With r2SCAN0, we obtain for BeCd3ZnTe5 (space group R3m) a calculated energy gap of 2.7 eV.

Calculations on rhombohedral AgTaO₃ (space group R3̄, no. 148) with PET-OMat-S (machine-learned potential) yield a mean atomic volume of 14 A^3/atom. When AgTaO3 (R3c) is measured, the volume is 12.10 Å³/atom (diffraction).

With PET-MAD-S 1.6 (machine-learned potential), we obtain for Y2LaGaN (space group P4/mmm) a formation enthalpy of -1.1 eV/atom.

Calculations on tetragonal AuCuIn₄ (space group P4/mmm, no. 123) with r2SCAN+SOC yield a mean atomic volume of 22 A^3/atom.

With AM05, we obtain for Rb2GeF2Cl4 (space group C2/m) a formation enthalpy of -2.0 eV/atom.

Calculations on YScGe2 (space group Pm) with HSE12 yield a mean atomic volume of 21 A^3/atom.

Calculations on rhombohedral Pt₃Au₂ (space group R3̄m, no. 166) (+3% shear deformation between [112̄0] and [0001]) with DFT (LDA) yield a DOS near EF (about ±0.2 eV) of 1.012 states/eV per atom.

With DFT-r2SCAN, we obtain for InGa2B2Sb5 (space group R3m) (at 1.5 GPa) a calculated energy gap of 0.0 eV.

With N12, we obtain for orthorhombic MgPbTi₂O₆ (space group Pmm2, no. 25) a calculated Eg^dir of 2.914 eV.

Calculations on tetragonal IrPt₃ (space group I4/mmm, no. 139) with SOGGA yield a formation enthalpy of 0.1 eV/atom.

With MACE-MPA-0 (machine-learned potential), we obtain for PbSi3CGe3 (space group Pmm2) (remark: without LO-TO splitting) a top zone-centre optical mode of 613 cm⁻¹.

With rev-vdW-DF2, we obtain for wurtzite-derived MgGeN₂ (remark: doubtful: it includes the strain energy of another functional's geometry) a formation enthalpy of -0.7 eV/atom.